{"compound": "cubic Ca4Ga6O13", "space_group": "I-43m", "system": "cell parameters taken from Ca4Al6O13", "method": "DFT (PBEsol)", "remark": "without LO-TO splitting", "maximum zone-center phonon frequency (no LO-TO splitting) [1/cm]": 764}
{"compound": "rhombohedral CuGeAsSe", "space_group": "R3m", "method": "DFT (PBEsol)", "remark": "without LO-TO splitting", "maximum zone-center phonon frequency (no LO-TO splitting) [1/cm]": 279}
{"compound": "Ni8Al3B", "space_group": "P422", "method": "r2SCAN meta-GGA", "remark": "without LO-TO splitting", "maximum zone-center phonon frequency (no LO-TO splitting) [1/cm]": 597}
{"compound": "tetragonal RhAg2Zn4", "space_group": "I4/mmm", "method": "PET-OMat-S (machine-learned potential)", "remark": "without LO-TO splitting", "maximum zone-center phonon frequency (no LO-TO splitting) [1/cm]": 218}
{"compound": "monoclinic MoV2N", "space_group": "C2/m", "method": "PET-OMat-S (machine-learned potential)", "remark": "without LO-TO splitting", "maximum zone-center phonon frequency (no LO-TO splitting) [1/cm]": 693}
{"compound": "trigonal ZrMoGeS6", "space_group": "P3m1", "method": "rVV10", "remark": "without LO-TO splitting", "maximum zone-center phonon frequency (no LO-TO splitting) [1/cm]": 370}
{"compound": "trigonal YAlO3 (yttrium orthoaluminate)", "space_group": "P3m1", "method": "MACE-MPA-0 (machine-learned potential)", "remark": "without LO-TO splitting", "maximum zone-center phonon frequency (no LO-TO splitting) [1/cm]": 746}
{"compound": "trigonal Os3As2", "space_group": "P-3m1", "system": "applied [0001]–[11-20] shear of +4.5%", "method": "HSE06 hybrid DFT", "remark": "without LO-TO splitting", "maximum zone-center phonon frequency (no LO-TO splitting) [1/cm]": 296}
{"compound": "AlB2-type chromium diboride", "space_group": "P6/mmm", "system": "+0.75% isotropic strain within the (11-20) plane", "method": "MACE-MPA-0 (machine-learned potential)", "remark": "without LO-TO splitting", "maximum zone-center phonon frequency (no LO-TO splitting) [1/cm]": 913}
{"compound": "MgAgTe2", "space_group": "Amm2", "method": "DFT (PBEsol)", "remark": "without LO-TO splitting", "maximum zone-center phonon frequency (no LO-TO splitting) [1/cm]": 222}
{"compound": "monoclinic Sn5GeSi3C", "space_group": "Cm", "method": "r2SCAN meta-GGA", "remark": "without LO-TO splitting", "maximum zone-center phonon frequency (no LO-TO splitting) [1/cm]": 547}
{"compound": "YInS3", "space_group": "Cmc21", "method": "PET-OMat-S+D3(BJ) (machine-learned potential)", "remark": "without LO-TO splitting", "maximum zone-center phonon frequency (no LO-TO splitting) [1/cm]": 348}
{"compound": "iridarsenite (iridium diarsenide)", "method": "PET-OMAD-S (machine-learned potential)", "remark": "without LO-TO splitting", "maximum zone-center phonon frequency (no LO-TO splitting) [1/cm]": 312}
{"compound": "rhombohedral ordered In0.5Al2.5N2Sb", "space_group": "R3", "method": "PET-OMat-S (machine-learned potential)", "remark": "without LO-TO splitting", "maximum zone-center phonon frequency (no LO-TO splitting) [1/cm]": 776}
{"compound": "15R-ZnS", "space_group": "R3m", "system": "+1.5% biaxial strain in the (0001) plane", "experiment": "unstrained ZnS (F-43m): highest zone-centre phonon 276.9 cm⁻¹ (inelastic neutron scattering at room temperature)", "method": "DFT (PBEsol)", "remark": "without LO-TO splitting", "maximum zone-center phonon frequency (no LO-TO splitting) [1/cm]": 332}
{"compound": "trigonal ordered Sn0.25Ge0.125Si0.625", "space_group": "P3m1", "method": "PET-OMat-S (machine-learned potential)", "remark": "without LO-TO splitting", "maximum zone-center phonon frequency (no LO-TO splitting) [1/cm]": 443}
{"compound": "Mg2Cd3SeTe4", "space_group": "R3m", "method": "r2SCAN meta-GGA", "remark": "without LO-TO splitting", "maximum zone-center phonon frequency (no LO-TO splitting) [1/cm]": 301}
{"compound": "alpha-arsenic tritelluride", "space_group": "C2/m", "system": "-1.5% uniaxial deformation along [001]", "experiment": "unstrained As2Te3 (alpha, monoclinic, C2/m): highest zone-centre phonon 200 cm⁻¹ (powder, 300 K, Raman spectroscopy)", "method": "SevenNet-l3i5+D3(BJ) (machine-learned potential)", "remark": "without LO-TO splitting", "maximum zone-center phonon frequency (no LO-TO splitting) [1/cm]": 185}
{"compound": "trigonal Cs3Cl2I", "space_group": "P-3m1", "method": "r2SCAN meta-GGA", "remark": "without LO-TO splitting", "maximum zone-center phonon frequency (no LO-TO splitting) [1/cm]": 131}
{"compound": "monoclinic Ca2AlF8", "space_group": "C2/m", "method": "HSE06 hybrid DFT", "remark": "without LO-TO splitting", "maximum zone-center phonon frequency (no LO-TO splitting) [1/cm]": 588}
{"compound": "TaMn4Ru", "space_group": "F-43m", "system": "+2% biaxial strain in the (111) plane, other dimensions held", "method": "MACE-MPA-0 (machine-learned potential)", "remark": "without LO-TO splitting", "maximum zone-center phonon frequency (no LO-TO splitting) [1/cm]": 145}
{"compound": "monoclinic Sn2HfTe6", "space_group": "C2/m", "method": "r²SCAN+rVV10", "remark": "without LO-TO splitting", "maximum zone-center phonon frequency (no LO-TO splitting) [1/cm]": 176}
{"compound": "tetragonal Au4O3", "space_group": "I41/amd", "method": "DFT (PBEsol)", "remark": "without LO-TO splitting", "maximum zone-center phonon frequency (no LO-TO splitting) [1/cm]": 568}
{"compound": "A15 V3Ir", "system": "-3% uniaxial deformation along [001]", "method": "r2SCAN meta-GGA", "remark": "without LO-TO splitting", "maximum zone-center phonon frequency (no LO-TO splitting) [1/cm]": 363}